First-principles data

## Pb2SeTe (P4/nmm)
HISS results
calculated smallest direct gap: 0.886 eV
expt.: PbSe0.5Te0.5 (alloy, Fm-3m): band gap 0.3 eV (300 K, optical gap)

## cristobalite-type PNO (I212121, No. 24), +1.6% uniaxial deformation along [100]
r²SCAN results
remark: without LO-TO splitting
highest zone-center phonon frequency: 1289 cm-1

## LaZr3N4 (Cmmm, No. 65)
r²SCAN results
electron-phonon coupling constant λ: 0.726
electrons' mean free path at 300 K: 4.692 nm

## SrSe2 (I4/mmm, No. 139)
GGA-PBEsol results
volume: 28.9 Å³/atom